First-principles data

Rh₃B₇O₁₃Br (#219) by r²SCAN -> calculated band gap 1.66 eV
Mn₇Mo₂Ti₄ (#166) by r²SCAN -> calculated band gap 0.00 eV
AlMgPO (#3) by r2SCAN+rVV10 -> calculated band gap 1.44 eV
H₆B₈O₁₅ (#39) by r2SCAN+rVV10 -> calculated band gap 8.24 eV
NbCrO₅ (#2) by r2SCAN+U+rVV10 -> calculated band gap 1.10 eV
W₃S₇ (#1) by r2SCAN+rVV10 -> calculated band gap 1.20 eV
Mg₄SrO₅ (#71) by r²SCAN -> calculated band gap 3.94 eV
Ruddlesden–Popper Ti₂Sr₃O₇ by HSE -> calculated band gap 3.44 eV [lab value: band gap 3.44 eV (powder, 295 K, diffuse reflectance)]
ScKCs₂F₆ (#225) by HSE -> calculated band gap 9.17 eV
GaIrAg₂ (#11), ISPIN = 1 by r²SCAN -> calculated band gap 0.00 eV
TeSeO₄ (#4) by HSE -> calculated band gap 4.47 eV
Sn₂Au₇C (#2) by r²SCAN -> calculated band gap 0.00 eV